DFT results

At the SCAN level, SnSi3 in P-4m2 (+3.6% shear strain between [001] and [100]) shows a computed minimum direct energy gap of 0.727 eV.

At the DFT-r2SCAN level, alpha-SnO in P4/nmm (remark: doubtful: the gap is so narrow that the bands may be crossed or inverted) shows a computed minimum direct energy gap of 2.177 eV. Measurements on it find a smallest direct gap of 2.27 eV.

At the DFT-r2SCAN level, beta-TaNO in P2<sub>1</sub>/c, no. 14 (-3.6% uniaxial deformation along [001]) shows a computed minimum direct energy gap of 2.301 eV. As measured, unstrained TaNO (P21/c) has a smallest direct gap of 2.67 eV (powder, optical).

At the revTPSS level, Na<sub>3</sub>BN<sub>2</sub> in P2<sub>1</sub>/c, no. 14 (+1.6% isotropic strain within the (100) plane) shows a computed minimum direct energy gap of 1.919 eV.

At the HSE06@PBE level, Li<sub>6</sub>AsO<sub>5</sub>Cl in F-43m, no. 216 shows a computed minimum direct energy gap of 5.659 eV.

According to DFT-PBEsol, SrPbTi2O6 in P4/mmm has a computed minimum direct energy gap of 1.999 eV.

At the DFT-r2SCAN level, rutile TiO2 in P42/mnm (on the lattice of MoO2) shows a computed minimum direct energy gap of 2.001 eV. Experimentally, unstrained TiO2 (rutile, P42/mnm) has a smallest direct gap of 3.2 eV.

At the HSE06@PBE level, an atomically thin sheet of GaSbBr<sub>6</sub> shows a computed minimum direct energy gap of 3.039 eV.

At the r2SCAN+D3(BJ) level, ZrSSe in R3m, no. 160 shows a computed minimum direct energy gap of 1.177 eV.

According to DFT-HSE06, ordered AlAs<sub>0.5</sub>Sb<sub>0.5</sub> in P3m1, no. 156 has a computed minimum direct energy gap of 0.968 eV.

According to DFT-PBE, 2H-GaP has a computed minimum direct energy gap of 1.434 eV. In experiments on GaP (P63mc), the band gap is 2.19 eV (nanostructure, film, 10 K, photoluminescence excitation).

At the PBE+D3(BJ) level, ZnSnS<sub>3</sub> in R-3, no. 148 (with the lattice vectors of CdSnS<sub>3</sub>) shows a computed minimum direct energy gap of 0.627 eV.